Computed values

With DFT (PBE), we obtain for hafnium silicate (space group R-3m, #166) (+0.75% isotropic strain within the (0001) plane) a conduction-band effective mass of 0.65 mₑ.
With PET-MAD-S 1.6+D3(BJ) (machine-learned potential), we obtain for WSSe (space group P-3m1, #164) (under uniaxial strain of +1.2% in the [1-100] direction) an atomic volume of 19.5 Å^3/atom.
With PET-MAD-S 1.6 (machine-learned potential), we obtain for Co2HfSi2 (space group I4/mmm) (at 16 GPa) an atomic volume of 12.2 Å^3/atom.
Calculations on ScInAl2N4 (space group P4/mmm, #123) with PET-OMat-S+D3(BJ) (machine-learned potential) (remark: without LO-TO splitting) yield a highest phonon wavenumber at q = 0 (without LO–TO splitting) of 751 cm⁻¹.
With DFT (PBEsol), we obtain for Hf3CN2 (space group C2/m, #12) a mean density of states in a window of roughly ±0.4 eV centred on EF of 0.255 states/eV per atom and an energy difference ΔE with respect to the C2/m arrangement having 50% dissimilar-atom pairs of 9.566 meV atom⁻¹.
With PET-OMat-S (machine-learned potential), we obtain for Fe4CoNi3 (space group P4mm, #99) (-1.2% isotropic strain within the (100) plane) an E_strain of 3.600 meV atom⁻¹ and an avg. in-plane stress (+ = tension) of -4.255 GPa.
Calculations on SnGeSTe (space group R3m, #160) (-1.2% isotropic strain within the (0001) plane) with B3LYP (remark: doubtful: the step to a band edge, which was taken from another method's bands, may not hold here) yield a calculated lowest direct bandgap of 0.944 eV.
With TPSS, we obtain for KI (space group Fm-3m) a VRH Poisson's ratio of 0.264, a longitudinal wave velocity of the polycrystalline aggregate of 2.376 km/s, a polycrystalline shear wave velocity of 1.347 km/s and a Debye temperature from elastic constants of 123.2 K. In experiments on KI (Fm-3m), the Poisson's ratio is 0.29 (isotropic average of measured elastic constants), the longitudinal speed of sound is 2.536 km/s (rock salt, single crystal, 295 K, Hill average of single-crystal constants, ultrasonic pulse), the transverse speed of sound is 1.371 km/s (NaCl structure, polycrystal, derived from elastic constants and density, VRH average) and the Debye temperature is 131 K (single crystal).
With DFT-LDA, we obtain for sulvanite copper niobium sulfide (space group P-43m, #215) (+2% [001] uniaxial strain, lateral dimensions fixed) a calculated lowest direct bandgap of 2.079 eV.
Calculations on SnPtS2Se2 (space group P3m1) with PBE+D3(BJ) yield a Hill shear modulus of 25.19 GPa, a Young's modulus E in the Hill approximation of 63.05 GPa, an elastic stiffness coefficient c11 of 139.9 GPa, an elastic stiffness coefficient c12 of 44.39 GPa, an elastic stiffness coefficient c13 of 20.17 GPa and an elastic stiffness coefficient c33 of 32.78 GPa.
With PET-OMat-S (machine-learned potential), we obtain for Sn3Si5Ge8 (space group Cm) (Cm order with 46% unlike pairs) a formation energy of 0.08 eV per atom.
With r2SCAN+D3(BJ)-ATM, we obtain for Zn2SeS (space group P3m1, #156) (+2% [11-20] uniaxial strain, lateral dimensions fixed) an E_strain of 2.990 meV atom⁻¹ and a tension-positive uniaxial stress of 2.257 GPa.
With DFT (r2SCAN), we obtain for Pd4SiGe3 (space group I4mm) (-2.4% uniaxial strain along [100]) an atomic volume of 15.2 Å^3/atom.
Calculations on RuIrPtNi (space group Pmmm, #47) with DFT (PBEsol) yield a formation energy of 0.10 eV per atom.
With DFT (r2SCAN), we obtain for LaBi2O4Cl (space group P4/mmm, #123) a conduction-band effective mass of 0.30 mₑ.
With GW (G0W0 from PBE), we obtain for HfNiGe (space group F-43m, #216) a calculated electronic band gap of 1.18 eV.
Calculations on WMo2N3 (space group P6_3/mmc, #194) with PET-MAD-S 1.6 (machine-learned potential) yield a softest optical mode frequency at q = 0 (negative if unstable) of 69.33 cm⁻¹.
With MS2, we obtain for SnSi7 (space group P-43m, #215) (+0.5% isotropic strain within the (001) plane) an atomic volume of 21.7 Å^3/atom.
With PBE+D3, we obtain for B2 LaHg a mean density of states in a window of roughly ±0.2 eV centred on EF of 1.408 states/eV per atom and a Fermi-surface average of vF of 3.385 10⁵ m/s.
With DFT (PBEsol), we obtain for silicon (space group Ia-3, #206) an atomic volume of 18.0 Å^3/atom. Experiment gives it a volume of 18.26 Å³/atom (diffraction).
Calculations on Ag2In2Bi (space group Cm, #8) with DFT (PBEsol) yield a crystallographic density Dx of 9.680 g/cc, a ⟨dNN⟩ of 2.980 angstrom, a b of 4.576 angstrom, a c lattice constant of 6.844 angstrom, a conventional-cell β of 133.5 degrees and a ⟨dNN⟩ (Bi site, 12-fold coordination) of 3.201 angstrom.
With rVV10, we obtain for Re4S3Te5 (space group P3m1, #156) a bulk modulus B of 39 GPa.
Calculations on a two-dimensional crystal of MoSeTe (-1.5% uniaxial strain along the shortest lattice vector) with Stillinger-Weber (force field) (remark: without LO-TO splitting) yield a highest phonon wavenumber at q = 0 (without LO–TO splitting) of 379 cm⁻¹.
With SevenNet-l3i5 (machine-learned potential), we obtain for PdNiSn2 (space group Pmc2_1, #26) (remark: without LO-TO splitting) a highest phonon wavenumber at q = 0 (without LO–TO splitting) of 201 cm⁻¹.